{"formula": "Pb3TaSe2", "sg": "No. 187", "case": "without spin polarization", "xc": "DFT-r2SCAN", "volumetric mass density [g/cm^3]": 9.93, "cohesive energy [eV atom⁻¹]": 4.05, "electronic density of states at the Fermi level N(EF) [per eV per atom]": 0.46}
{"formula": "VO2(M)", "xc": "r2SCAN+U", "total magnetic moment per atom [μB per atom]": 0.00}
{"formula": "U3IrSb4", "sg": "I-42d", "xc": "DFT-PBE", "volumetric mass density [g/cm^3]": 11.29, "energy above the convex hull of competing phases [meV atom⁻¹]": 46, "cohesive energy [eV atom⁻¹]": 4.92, "electronic density of states at the Fermi level N(EF) [per eV per atom]": 1.91}
{"formula": "Dy3TiBi5", "sg": "No. 193", "case": "U: 5, valence: 3", "xc": "r2SCAN+U, with Dy³⁺ and U = 5 eV", "r2SCAN+U bandgap with 4f electrons treated as valence [eV]": 0.00}
{"formula": "CaMgAl4", "sg": "No. 186", "xc": "DFT-r2SCAN", "ΔEf [eV atom⁻¹]": -0.17}
{"formula": "CaCrRhO4", "sg": "No. 74", "xc": "r2SCAN+U", "computed direct band gap [eV]": 1.86}
{"formula": "SrCaPb", "sg": "No. 62", "measured": "volume 35.84 Å³/atom (diffraction)", "xc": "r2SCAN+rVV10", "mean atomic volume [Å3/atom]": 35.1}
{"formula": "CaCdPb", "sg": "No. 189", "xc": "DFT-r2SCAN", "mean atomic volume [Å3/atom]": 27.8}